First-principles data

formula  symmetry  theory  average volume per atom [Å³ per atom]  experimental value
CuAu-ordered GaSb0.5As0.5  -  HSE06+D3  24.8  -
NaCuHfSe3  Pnma, #62  DFT-r2SCAN  22.3  volume = 22.00 Å³/atom (diffraction)
HfIr2  I41/amd  DFT-r2SCAN  16.0  -
Mg2NbN3  C2/c  DFT-r2SCAN  12.3  -
CuAlP2S6  C2  r2SCAN+rVV10  19.2  -
PbSn(BO3)2  R-3  DFT-HSE06  12.2  -
La3PtSi3  Imm2, #44  r2SCAN+rVV10  24.2  -
HgGeSe  P2_1/m, #11  r2SCAN+rVV10  24.3  -